α-VIr (#65) (+1.2% [010] uniaxial strain) was studied in r2SCAN meta-GGA, where its average volume per atom equals 13.6 Å3/atom. Experimentally, unstrained VIr (Cmmm) has a volume of 13.67 Å³/atom (diffraction). Sr₂Ga₂O₅ (#12) was studied in r2SCAN meta-GGA, where its average volume per atom equals 13.5 Å3/atom. HgIn₄Sb₄S (#160) (+1% [11̄00] uniaxial strain) was studied in GGA-PBEsol, where its unit cell dimension c equals 54.82 Å, its theoretical density equals 5.925 g/cm³, its mean nearest-neighbour (NN) spacing equals 2.728 Å, its minimum first-shell distance around In equals 2.488 Å, its first-shell In bond distance (max.) equals 2.824 Å and its average transverse strain equals -0.311 %. fluorite-type PtAl₂ (+1.12% [001]/[110] shear strain) was studied in HSE06 hybrid DFT, where its density of states within about 0.2 eV of the Fermi energy equals 0.336 states/eV per atom, its average vF equals 11.73 10⁵ m/s, its E_strain equals 0.513 meV/atom and its shear stress equals 0.809 GPa.